Calculated properties

1. RbCoOBr2 (space group Pbcm): r2SCAN+rVV10 net magnetization 0.00 μB per atom
2. PdCoF6 (space group R-3): r2SCAN+U fit to orders, Monte Carlo Curie temperature T_C by total-energy mapping 19 K
3. Fe(O2)F6 (space group P-1): r2SCAN+rVV10 site magnetic moment (max.) 2.28 Bohr magnetons, spontaneous magnetization 0.11 T, energy gain of the FM state over the most stable alternative spin configuration -8 meV per magnetic atom
4. TiTc (space group Pm-3m): DFT-r2SCAN bulk elastic modulus 217 GPa
5. Co3MnY2 (space group P63/mmc): DFT-r2SCAN ΔE_f -0.07 eV per atom
6. InGdO3 (space group P63cm): DFT-r2SCAN average volume per atom 14.4 Å³ per atom [observed: volume 14.27 Å³/atom (273 K, diffraction)]
7. BeZnGe2N4 (space group I-4): r2SCAN+rVV10 ΔE_f -0.57 eV per atom
8. VSeI (space group P-3m1): r2SCAN+rVV10 ΔE_f -0.79 eV per atom
9. BiInPd2 (space group P4/mmm): DFT-r2SCAN net magnetization 0.00 μB per atom
10. CrAgK2Te2 (space group Pccm): DFT-r2SCAN average volume per atom 30.1 Å³ per atom
11. ScMnLi2O4 (space group P-1): DFT-r2SCAN net magnetization 0.00 μB per atom
12. PdHgCs2F6 (space group Fm-3m): DFT-r2SCAN site magnetic moment (max.) 1.34 Bohr magnetons, spontaneous magnetization 0.00 T, energy gain of the FM state over the most stable alternative spin configuration -56 meV per magnetic atom
13. Bi2Au3K3 (space group R-3m): DFT-HSE06 theoretical band gap E_g 1.20 eV
14. MnP-type WP (space group Pnma): DFT-PBE net magnetization 0.00 μB per atom
15. Lu2PdN2 (space group I4/mmm): DFT-r2SCAN average volume per atom 14.0 Å³ per atom
16. Os2YSi2 (space group I4/mmm): DFT-PBE net magnetization 0.00 μB per atom
17. SnIrHf (space group F-43m): DFT-PBE ΔE_f -0.68 eV per atom
18. CsRbCl2 (space group P4/mmm): r2SCAN+rVV10 ΔE_f -2.31 eV per atom
19. Sc4N2S3 (space group C2/m): r2SCAN+rVV10 average volume per atom 17.3 Å³ per atom
20. Li7N2Br (space group R3m): r2SCAN+rVV10 net magnetization 0.00 μB per atom
21. Co4Li3S8 (space group P-3m1): DFT-r2SCAN average volume per atom 14.8 Å³ per atom
22. Mn2TaK3P4 (space group Cm): PBE, unrelaxed average altermagnetic spin splitting (PBE) 0.361 eV, largest altermagnetic splitting between spin-up and spin-down bands in PBE 0.93 eV, largest on-site moment m_max in GGA-PBE 3.68 Bohr magnetons
23. PbLi2F6 (space group Fddd): DFT-r2SCAN net magnetization 0.00 μB per atom
24. CrAlCs2F6 (space group Fm-3m): r2SCAN+U (remark: the magnetic order is undecided) net magnetization 0.50 μB per atom
25. SnPtY2 (space group Pmn21): DFT-r2SCAN ΔE_f -1.09 eV per atom
26. ZrCCl8 (space group P-1), non-spin-polarized: r2SCAN+rVV10 mass per unit volume 2.45 g/cm3, atomization energy per atom 3.62 eV per atom
27. δ-AlO2H (space group Pmn21): DFT-r2SCAN average volume per atom 7.0 Å³ per atom [observed: volume 7.05 Å³/atom (diffraction)]
28. Eu2Ge (space group Pnma): DFT-PBE mass per unit volume 6.98 g/cm3, decomposition energy (negative if stable) -28 meV atom⁻¹, atomization energy per atom 3.15 eV per atom, density of states at the Fermi energy 0.40 per eV per atom
29. NaC6 (space group P63/mmc): r2SCAN+rVV10 net magnetization 0.00 μB per atom
30. Zn2Mg2CsP3 (space group P4/mmm): DFT-r2SCAN ΔE_f -0.60 eV per atom
31. PON (space group Pca21): r2SCAN+D4 ΔE_f -1.09 eV per atom [observed: PON (alloy, I-42d): formation enthalpy -371.7 kJ/mol (298 K, high-temperature solution calorimetry in sodium molybdate melt)]
32. Cd3Bi2O6 (space group P-1): DFT-r2SCAN net magnetization 0.00 μB per atom